Calculated properties

| compound | symmetry | system | theory | remark | result | expt. |
|---|---|---|---|---|---|---|
| TaCo2 | Fd-3m | - | DFT-PBEsol | - | mean atomic volume 12.2 Å^3/atom | volume 12.59 Å³/atom (diffraction) |
| B2 NiGa | - | - | DFT (LDA) | - | DOS within ~0.4 eV of E_F 0.437 states/eV per atom | - |
| Y2Pt4PbGe | P-6m2 | 2 + 2 superlattice | DFT-PBEsol | - | DOS within ~0.4 eV of E_F 0.448 states/eV per atom | - |
| AgAuAl2 | Pm | (1,1) superlattice | DFT-PBEsol | - | ΔE_f -0.26 eV per atom | - |
| Ge2HfZrO6 | Pm | (1,1) superlattice | DFT-HSE06 | - | mean atomic volume 14.1 Å^3/atom | - |
| Hf2C | P-3m1 | - | PET-OMAD-S (machine-learned potential) | - | mean atomic volume 16.2 Å^3/atom | - |
| Sc6HfZr | Pm | 1 + 1 superlattice | PET-OMAD-S (machine-learned potential) | - | mean atomic volume 23.0 Å^3/atom | - |
| YCoFeSiGe | Pmn2_1 | (2,2) superlattice | DFT-r2SCAN | - | calculated E_g 0.00 eV | - |
| PdRhAl4 | P4/nmm | (2,2) superlattice | TASK | - | calculated E_g 0.00 eV | - |
| RuSiTe4 | P2_1/c | (1,1) superlattice | BEEF-vdW | - | mean atomic volume 25.9 Å^3/atom | - |
| MoWCr4 | F-43m | 1 + 1 superlattice | DFT-PBEsol | - | mean atomic volume 12.7 Å^3/atom | - |
| Li2SiS3 | Cc | - | DFT-PBEsol | doubtful | directionally averaged hole effective mass (harmonic mean) 1.983 m_e | - |
| TaMoVCrC2 | Pm | (1,1) superlattice | DFT-r2SCAN | - | DOS within ~0.4 eV of E_F 0.634 states/eV per atom | - |
| Rb2ZrBr6 | Fm-3m | - | DFT-HSE06 | doubtful | electron effective mass 1.64 m_e | - |
| ordered Zr0.5Ti0.5Al3 | I4mm | (1,1) superlattice | DFT (LDA) | - | ΔE_f -0.49 eV per atom | - |
| LaAuIn3 | I4mm | - | DFT-PBEsol | - | DOS within ~0.4 eV of E_F 0.332 states/eV per atom; Hill-averaged shear modulus G_H 26.53 GPa; Young's modulus E in the Hill approximation 71.07 GPa; C11 95.52 GPa; C12 55.73 GPa; C13 65.06 GPa | - |